Simulation summary

Within DFT (PBE), BaSrHfTiO6 [F-43m, no. 216] (remark: without LO-TO splitting) is found to have a highest-frequency Γ mode without LO–TO splitting of 785 cm^-1.
Within PET-MAD-S 1.6 (machine-learned potential), a freestanding sheet of phosphorus(III) iodide (remark: without LO-TO splitting) is found to have a highest-frequency Γ mode without LO–TO splitting of 288 cm^-1.
Within SevenNet-l3i5 (machine-learned potential), Ge2ZrTiO6 [I4mm, no. 107] (remark: without LO-TO splitting) is found to have a highest-frequency Γ mode without LO–TO splitting of 847 cm^-1.
YTi2Si2 [P-3m1, no. 164] was studied in PET-OMat-S (machine-learned potential) (remark: without LO-TO splitting), where its highest-frequency Γ mode without LO–TO splitting equals 336 cm^-1.
Within rigid-ion Morse (force field), calcium zirconium trioxide [R-3, no. 148] (remark: without LO-TO splitting) is found to have a highest-frequency Γ mode without LO–TO splitting of 760 cm^-1.
Al4PAs2Sb [Pmm2] was studied in DFT (PBEsol) (remark: without LO-TO splitting), where its highest-frequency Γ mode without LO–TO splitting equals 413 cm^-1.
Within r2SCAN meta-GGA, AlB2-type tantalum diboride [P6/mmm, no. 191] (remark: without LO-TO splitting) is found to have a highest-frequency Γ mode without LO–TO splitting of 812 cm^-1.
indium gallium zinc oxide [R3m, no. 160] was studied in PET-OMat-S (machine-learned potential) (remark: without LO-TO splitting), where its highest-frequency Γ mode without LO–TO splitting equals 601 cm^-1.
Within SevenNet-0 (machine-learned potential), Zr3Cu4Ga2 [P-62m, no. 189] (remark: without LO-TO splitting) is found to have a highest-frequency Γ mode without LO–TO splitting of 208 cm^-1.
RbCuTe [P4/nmm, no. 129] was studied in r2SCAN+D3(BJ) (remark: without LO-TO splitting), where its highest-frequency Γ mode without LO–TO splitting equals 126 cm^-1.
Within r2SCAN meta-GGA, Sc3C2Br [P-3m1, no. 164] (on the lattice of Sc3C2Cl) (remark: without LO-TO splitting) is found to have a highest-frequency Γ mode without LO–TO splitting of 634 cm^-1.
Within vdW-DF-cx, InGaBi2 [R-3m] (remark: without LO-TO splitting) is found to have a highest-frequency Γ mode without LO–TO splitting of 115 cm^-1.
Hf4PtZn [C2/m, no. 12] was studied in SevenNet-l3i5 (machine-learned potential) (remark: without LO-TO splitting), where its highest-frequency Γ mode without LO–TO splitting equals 161 cm^-1.
hcp zirconium (+1% uniaxial strain along [0001], other dimensions held) was studied in EAM (force field) (remark: without LO-TO splitting), where its highest-frequency Γ mode without LO–TO splitting equals 181 cm^-1.
Within MACE-MPA-0 (machine-learned potential), Ti5NbN6 [P-3m1] (remark: without LO-TO splitting) is found to have a highest-frequency Γ mode without LO–TO splitting of 567 cm^-1.
Within r2SCAN meta-GGA, CuAu-I-type Ga2AsSb (-2.4% biaxial strain in the (001) plane) (remark: without LO-TO splitting) is found to have a highest-frequency Γ mode without LO–TO splitting of 254 cm^-1.
SrZrN2 [R-3m, no. 166] (-0.8% biaxial strain in the (0001) plane) was studied in PET-MAD-S 1.6 (machine-learned potential) (remark: without LO-TO splitting), where its highest-frequency Γ mode without LO–TO splitting equals 610 cm^-1.
Within PET-OMat-S (machine-learned potential), Pt2PdIrSi4 [Pm, no. 6] (remark: without LO-TO splitting) is found to have a highest-frequency Γ mode without LO–TO splitting of 415 cm^-1.
TiW [Cmmm] (+2% biaxial strain in the (010) plane) was studied in EAM (force field) (remark: without LO-TO splitting), where its highest-frequency Γ mode without LO–TO splitting equals 260 cm^-1.
In experiments on ZnSe (zinc blende, F-43m), the highest zone-centre phonon is 205 cm⁻¹ (powder, 300 K, Raman scattering). Within rev-vdW-DF2, zinc monoselenide [Fm-3m, no. 225] (remark: without LO-TO splitting) is found to have a highest-frequency Γ mode without LO–TO splitting of 28 cm^-1.
GeSi7 [P3m1, no. 156] was studied in GFN1-xTB (tight binding) (remark: without LO-TO splitting), where its highest-frequency Γ mode without LO–TO splitting equals 444 cm^-1.
Sn5S4Se [Immm] was studied in MACE-MPA-0 (machine-learned potential) (remark: without LO-TO splitting), where its highest-frequency Γ mode without LO–TO splitting equals 233 cm^-1.
Within PET-OMat-S (machine-learned potential), Pd3Ag3Sn2 [Pmm2, no. 25] (remark: without LO-TO splitting) is found to have a highest-frequency Γ mode without LO–TO splitting of 172 cm^-1.
In4AlP5 [R3m, no. 160] was studied in PET-OMat-S (machine-learned potential) (remark: without LO-TO splitting), where its highest-frequency Γ mode without LO–TO splitting equals 424 cm^-1.
As measured, InP (F-43m) has a highest zone-centre phonon of 308.2 cm⁻¹ (zincblende, 4.2 K, quoted from earlier work). Within PET-OMat-S+D3(BJ) (machine-learned potential), zinc-blende indium monophosphide [F-43m, no. 216] (remark: without LO-TO splitting) is found to have a highest-frequency Γ mode without LO–TO splitting of 296 cm^-1.
NiAs-type PtBi [P63/mmc] was studied in DFT (PBE) (remark: without LO-TO splitting), where its highest-frequency Γ mode without LO–TO splitting equals 158 cm^-1.
Pb5OS4 [I4/mmm, no. 139] was studied in MACE-MPA-0 (machine-learned potential) (remark: without LO-TO splitting), where its highest-frequency Γ mode without LO–TO splitting equals 285 cm^-1.
Mg4CGe [P4/mmm, no. 123] was studied in DFT (PBEsol) (remark: without LO-TO splitting), where its highest-frequency Γ mode without LO–TO splitting equals 380 cm^-1.
Sr2PbHfO6 [Fm-3m, no. 225] was studied in SevenNet-l3i5 (machine-learned potential) (remark: without LO-TO splitting), where its highest-frequency Γ mode without LO–TO splitting equals 792 cm^-1.
Within SevenNet-0 (machine-learned potential), BaSrRu2O6 [Imm2] (remark: without LO-TO splitting) is found to have a highest-frequency Γ mode without LO–TO splitting of 518 cm^-1.
Experimentally, unstrained GeO2 (rutile-type, P42/mnm) has a highest zone-centre phonon of 873 cm⁻¹ (300 K, micro-Raman spectroscopy). rutile GeO2 [P42/mnm] (-0.8% uniaxial strain along [100]) was studied in DFT (PBEsol) (remark: without LO-TO splitting), where its highest-frequency Γ mode without LO–TO splitting equals 831 cm^-1.
Within DFT (PBEsol), NaCl-type hafnium(II) oxide (remark: without LO-TO splitting) is found to have a highest-frequency Γ mode without LO–TO splitting of 374 cm^-1.